Simulation summary

## CsAgCl2 (space group P4/nmm)
r2SCAN and r2SCAN+rVV10 results
static dielectric constant: 7

## Ba1 F4 O1 V1 (space group Fdd2)
r2SCAN+U results
rms displacement at 298 K (Ba, a): 0.107 Å
rms displacement at 298 K (Ba, b): 0.105 Å
rms displacement at 298 K (Ba, c): 0.108 Å
rms displacement at 298 K (V, a): 0.092 Å
rms displacement at 298 K (V, b): 0.085 Å
rms displacement at 298 K (V, c): 0.090 Å

## As1 In1 Te3 (space group P2_1/m)
r2SCAN+rVV10 results
remark: may be too low, without LO-TO splitting
highest phonon frequency: 197 cm-1

## cesium lead chloride Cs2PbCl6 (space group Fm-3m), electrons in the conduction band
r2SCAN with spin–orbit coupling results
highest power factor over relaxation time (300 K): 2.7 ×10¹⁰ W/(m K² s)
highest power factor over relaxation time (600 K): 7.3 ×10¹⁰ W/(m K² s)
highest power factor over relaxation time (900 K): 12 ×10¹⁰ W/(m K² s)

## antifluorite Na2S, electrons in the conduction band
r2SCAN with spin–orbit coupling results
Seebeck coefficient at 300 K (doping 1e+18 per cm³): -345 μV/K
Seebeck coefficient at 300 K (doping 1e+19 per cm³): -161 μV/K
Seebeck coefficient at 300 K (doping 1e+20 per cm³): -45 μV/K

## Pb3Ga3SbSi2O14 (space group P321)
DFT (r2SCAN) results
percent change of axes for 1 percent of volume (a): 0.38
percent change of axes for 1 percent of volume (c): 0.24

## hexagonal close-packed Al
DFT (r2SCAN) results
strongest Raman line: 161 cm-1

## chalcopyrite LiGaTe2
r2SCAN+rVV10 and r2SCAN results
largest longitudinal e: 0.01 C/m²
largest longitudinal d: 0.3 pC/N
largest shear d: 1.6 pC/N
size of hydrostatic d: 0.0 pC/N
largest longitudinal g: 3.3 mV m/N
largest thickness coupling k2: 0.0 %

## rock-salt PbTe
r2SCAN and r2SCAN+rVV10 results
static dielectric constant: 278
lab value: static permittivity = 414 (298 K)

## B2 Ge2 O8 Sr1 (space group Pnma)
DFT (r2SCAN) results
rms displacement at 298 K (Sr, a): 0.091 Å
rms displacement at 298 K (Sr, b): 0.080 Å
rms displacement at 298 K (Sr, c): 0.079 Å
rms displacement at 298 K (Ge, a): 0.068 Å
rms displacement at 298 K (Ge, b): 0.063 Å
rms displacement at 298 K (Ge, c): 0.059 Å

## strontium silver scandium sulfide SrAgScS3 (space group P2_1/m), p-type transport
r2SCAN with spin–orbit coupling results
remark: The undoped crystal's own electrons and holes change the coefficient by 10 μV/K or more up to 10¹⁸ per cm³ at 900 K, and the second set's often at heavier doping and lower temperature too. Those values hang on the gap, and on giving electrons and holes the same relaxation time. r2SCAN usually makes a gap too narrow. HSE06 gives these bands a gap of 1.61 eV
Seebeck coefficient at 900 K (doping 1e+18 per cm³): 522 μV/K
Seebeck coefficient at 900 K (doping 1e+19 per cm³): 459 μV/K
Seebeck coefficient at 900 K (doping 1e+20 per cm³): 264 μV/K
Seebeck coefficient at 900 K (doping 1e+21 per cm³): 79 μV/K

## Cu1 Nd2 O14 S2 Te2 (space group P-1)
DFT (r2SCAN) results
volume: 14 Å³/atom
lab value: volume = 14.09 Å³/atom (298 K, diffraction)

## As2 Ca2 Mg2 O1 (space group I4/mmm), for T = 300 K
DFT (r2SCAN) results
cubic forces at classical thermal displacements percent of harmonic: 15
four phonon percent of heat carrying phonons scattering: 10
tunnelling percent of conductivity: 3

## sodium copper selenide NaCuSe (space group P4/nmm)
DFT (r2SCAN) results
remark: without LO-TO splitting
highest zone-center phonon frequency: 185 cm-1

## YCuZrS4 (space group Imma), at 300 K
DFT (r2SCAN) results
cubic forces at classical thermal displacements percent of harmonic: 19
four phonon percent of heat carrying phonons scattering: 11
tunnelling percent of conductivity: 8

## Ru1 S1 Se1 (space group P2_13)
DFT (r2SCAN) results
highest polar longitudinal frequency: 382 cm-1